Simulation summary

crystal	space group	case	experiment	theory	remark	result
Ir2ZnB2	I4/mmm	-	a = 2.963, c = 12.621 Å (diffraction)	PBE	-	lattice parameter a 2.989 Å; cell length c 12.72 Å; theoretical density 13.77 g/cm³; mean nearest-neighbour (NN) spacing 2.241 Å; closest atom–atom distance 2.113 Å
o-HfO$_2$ (100)	Pca2$_1$	10.4 Å film	HfO2 (phase not stated): electron affinity = 2.5 eV	PBE	-	CBM depth below vacuum 2.83 eV
monoclinic BiSbO$_4$	C2/c	neutral bismuth antisite on the antimony site (Bi$_{Sb}$), 36-atom cell	-	HSE06@PBE	-	theoretical max. energy gap near E$_F$ 3.060 eV; theoretical E$_{gap}$ (HOMO-LUMO) 3.060 eV
rhombohedral Sb	-	-	Sb (amorphous): band gap = 0.1 eV	revPBE+D3(BJ)	-	theoretical bandgap energy 0.00 eV
ZrTiN2	R-3m	neutral Ti vacancy, 28-atom cell, from the pure elements	-	MACE-MPA-0 (machine-learned potential)	-	formation enthalpy 3.29 eV
Mg3SSeTe(100)	Imm2, no. 44	slab thickness = 4.3 Å	-	HSE06	doubtful: the cells may differ in a second way, such as a distortion that only some of them made, so their differences needn't come from the stated change	theoretical minimum direct band gap 3.317 eV
B20 RuGe (001)	-	7.2 Å film	-	r²SCAN+rVV10	doubtful: it includes the strain energy of another functional's geometry	γ$_{surf}$ 2.07 J/m2
Li3As	Fm-3m	(110) surface, 15.2 Å film	-	vdW-DF	-	CBM depth below vacuum 2.60 eV